Computed values

According to HSEsol, arsenolamprite (arsenic) has a calculated E$_{gap}$ of 0.00 eV. In experiments on As (Cmce), the band gap is 0.29 eV (quoted from a scanning tunnelling study). According to PBE, ZrPbS (P4/nmm) (at 1 GPa) has a calculated E$_{gap}$ of 0.00 eV.